Calculated properties

[DFT (r2SCAN)] β-trilithium nitride: volume per atom = 8.5 Å3/atom; vs experimental value: Li3N (P6/mmm): volume 11.36 Å³/atom (diffraction)
[DFT (r2SCAN)] tetragonal YGe₂ in I4₁/amd, tetragonal: volume per atom = 21.6 Å3/atom
[HSEsol] trigonal TmTh₂Pt₂AgSn₃ in P3m1, trigonal: volume per atom = 24.9 Å3/atom
[DFT (r2SCAN)] hexagonal Ir₃Sn₂Sb in P6̄2m, hexagonal: volume per atom = 20.0 Å3/atom
[DFT (r2SCAN)] hexagonal MgIrB in P6₂22, hexagonal: volume per atom = 12.6 Å3/atom
[hybrid DFT (HSE06)] rhombohedral La₃Cu₃BiSb₃ in R3c, rhombohedral: volume per atom = 24.4 Å3/atom
[hybrid DFT (HSE06)] trigonal GeSbTe₃ in P3̄1m, trigonal: volume per atom = 34.9 Å3/atom
[DFT (PBEsol)] Zr5Al2SiN in C2/m: volume per atom = 17.5 Å3/atom
[DFT (r2SCAN)] NaAu2Tl in Cmcm: volume per atom = 24.6 Å3/atom
[r2SCAN+rVV10] V2SiS4 in Fd-3m: volume per atom = 17.4 Å3/atom
[DFT (r2SCAN)] monoclinic LiNi₄O₅ in C2/m, monoclinic: volume per atom = 8.8 Å3/atom
[DFT (r2SCAN)] rhombohedral Y₁₄N₉S₅ in R3̄m, rhombohedral: volume per atom = 16.9 Å3/atom